compound, space group, system, method, result, measured
Ge₅Te₄Se, R3m, "temperature: 300, doping: 20", r²SCAN's bands with HSE06's correction to the gap (with spin-orbit coupling), "calculated band gap with spin-orbit coupling, negative for an overlap 0.54 eV", -
YNiSi, I4₁md, "wavelength: 633, thickness: 10", PBEsol, yellowness b* 21; chroma C* 22; share of sunlight that a flat surface absorbs 40 %; transmittance of daylight through a film 10 nm thick 41 %; width of the hyperbolic range of photon energy 0.00 eV; contrast of the reflectance between polarisations at 633 nm 18 points, -
K₃GeClF₆, P6₃mc, -, r²SCAN, magnetic moment 0.00 μB per atom, -
Hf₂Zr₂Nb₃H, I4̄m2, -, r²SCAN, formation energy -0.04 eV per atom, -
ScH₃ (scandium trihydride), Fm3̄m, -, r²SCAN, magnetic moment 0.00 μB per atom, -
HoScB₄, Pbam, -, r²SCAN, volume 11.3 Å³ per atom, -
Li4CaN2, I41/amd, -, "r²SCAN, without spin-orbit coupling, averaged at 300 K", mean hole mass 3.37 mₑ, -
BaThPd₂P₂, P6₃/mmc, -, r²SCAN, magnetic moment 0.00 μB per atom, -
purple plague (AuAl2), Fm-3m, -, LDA, density 7.89 g/cm³; states at Fermi level 0.30 per eV per atom, density 7.5 g/cm³ (C1)
AcPtSn, P6̄2m, -, PBEsol, logarithmic mean energy of the phonons that couple 9.0 meV; product of λ and the phonons' mean square energy 25 meV², -
CsRbSn₄, F4̄3m, -, r²SCAN, magnetic moment 0.00 μB per atom, -
Cs₂ZnSiTe₄, C2, -, r²SCAN with spin-orbit coupling, valley splitting of the valence edge in r2SCAN 0.000 meV, -
LaRhIn, P-62m, -, PBEsol, calculated band gap 0.00 eV, -
Li₂Se (lithium selenide), Pnma, -, r²SCAN, volume 16.8 Å³ per atom, Li2Se (Fm-3m): volume 18.05 Å³/atom (diffraction)
Rh₂S₃ (rhodium sesquisulfide), P2₁/m, temperature: 300, "Boltzmann equation in PET-MAD, on a structure that the potential relaxed and DFT didn't", "mean lattice thermal conductivity at 300 K by the Boltzmann equation in a learned potential 5.87 W/(m K); lattice thermal conductivity in its best direction at 300 K by the Boltzmann equation in a learned potential 10.48 W/(m K); lattice thermal conductivity in its worst direction at 300 K by the Boltzmann equation in a learned potential 2.54 W/(m K); ratio of the best direction's lattice thermal conductivity to the worst's at 300 K by the Boltzmann equation in a learned potential 4.13; mean lattice thermal conductivity with one isotope of each element at 300 K by the Boltzmann equation in a learned potential 5.89 W/(m K); mean width of the phonons, as a share of their frequency, at 300 K by the Boltzmann equation in a learned potential 1.4 %", -
K2LiOCl, P4/mmm, -, r²SCAN+rVV10, volume 20.7 Å³ per atom, -
MgTi3N4, R-3m, -, r²SCAN, magnetic moment 0.00 μB per atom, -
Rb2BeSiO4, Cmc21, -, r²SCAN, magnetic moment 0.00 μB per atom, -
LiGe₂As₃, Cc, -, r²SCAN+D4, magnetic moment 0.00 μB per atom, -
TlAcSe₂, I4₁/amd, -, HSE06, calculated least direct gap 2.23 eV, -
LiRh₂In, Fm3̄m, -, r²SCAN, magnetic moment 0.00 μB per atom, -
Ca₃BN₄, Cmmm, -, PBEsol, density 2.79 g/cm³; states at Fermi level 0.10 per eV per atom, -
SrLa2Ta2N6, I4/mmm, -, r²SCAN, volume 15.4 Å³ per atom, -
Sc₂Zr₂MoTc₇, R3m, -, r²SCAN, formation energy -0.30 eV per atom, -
CsAgO, Cmcm, -, DD-r²SCANH with spin-orbit coupling, excess of the least direct gap over the band gap by DD-r2SCANH 0.09 eV, -
Cs₂LiVO₄, Cmc2₁, gap: G0W0, the Bethe-Salpeter equation (on r²SCAN's bands), binding energy of the lowest singlet exciton by the Bethe-Salpeter equation 2.717 eV; height of the first bright exciton above the lowest singlet 363 meV; separation of the lowest singlet from the first that isn't dark 99 meV; total oscillator strength of the first bright exciton 0.29 per nm³; best-polarised oscillator strength of the first bright exciton 0.9 per nm³; height of the lowest singlet exciton above the lowest triplet 330.0 meV, -
PrMoC₂, Pnma, -, r²SCAN, density 7.41 g/cm³; energy above competing phases 64 meV/atom; states at Fermi level 0.26 per eV per atom, -
KCuThS3, Cmcm, -, r²SCAN, volume 25.1 Å³ per atom, -
Li₂Ge₄O₉, Pca2₁, -, HSE06, calculated band gap 4.89 eV, -
Cu₂ZnO₄, I4₁/amd, -, r²SCAN, volume 10.9 Å³ per atom, -
antiperovskite Sc₃InN, Pm3̄m, -, PBEsol, resistivity at 300 K of a square wire 8 nm wide 44.5 μΩ cm, -
B2 LuMg, -, -, r²SCAN, density 6.43 g/cm³; energy above competing phases -8 meV/atom; cohesive energy 3.06 eV/atom; states at Fermi level 1.02 per eV per atom, -